Calculations on dimagnesium silicate (I-42d, tetragonal) with r²SCAN+D3(BJ)-ATM yield a volume of 10.9 Å³/atom. Experiment gives Mg2SiO4 (Pnma) a volume of 10.37 Å³/atom (diffraction).
With PBEsol, we obtain for CsRbCaH4 (I4mm) (+3% shear strain between [100] and [001]) (remark: without LO-TO splitting) a top optical phonon of 1116 cm-1.
Calculations on MgN2Ti (R-3m, rhombohedral) with PBEsol yield a shear modulus (Hill average) of 164.8 GPa, a Young's modulus (Hill average) of 393.6 GPa, an elastic constant C11 of 484.0 GPa, an elastic constant C12 of 105.1 GPa and an elastic constant C13 of 81.91 GPa.
With r²SCAN+D3(BJ)-ATM, we obtain for Al2Ga2GeO8 (C2/m, monoclinic) a mean electron mass of 0.34 m_e.
With r2SCAN, we obtain for HfPdSc2 (P4/mmm, tetragonal) an energy of formation of -0.42 eV/atom.
With vdW-DF-cx, we obtain for InPCl6 (P312) a mean electron mass of 0.76 m_e.
With PBEsol0, we obtain for antiperovskite BiMg3N a computed smallest direct gap of 2.115 eV.
With HSE06+D3(BJ), we obtain for sulfurous oxychloride (P21/m, monoclinic) (under 2 GPa pressure) a lowest optical phonon at the zone centre (negative if imaginary) of 54.27 cm⁻¹.
With r2SCAN, we obtain for AlInN4Sc2 (P3m1, trigonal) a volume of 13.6 Å³/atom.
Calculations on BaN2SrZn (I4mm, tetragonal) with PBEsol yield an elastic constant C13 of 44.14 GPa, an elastic constant C33 of 146.0 GPa, an elastic constant C44 of 17.51 GPa, a Poisson's ratio (Hill average) of 0.305, a longitudinal speed of sound in a polycrystal of 4.448 km/s and a transverse speed of sound in a polycrystal of 2.355 km/s.
Calculations on Ge3Se2SnTe2 (Cm, monoclinic) with PET-OMat-S (machine-learned potential) yield a bulk modulus of 32 GPa.
With HSE06, we obtain for RaN2 (C2/c) a density of states within about 0.2 eV of the Fermi level of 0.440 states/eV per atom.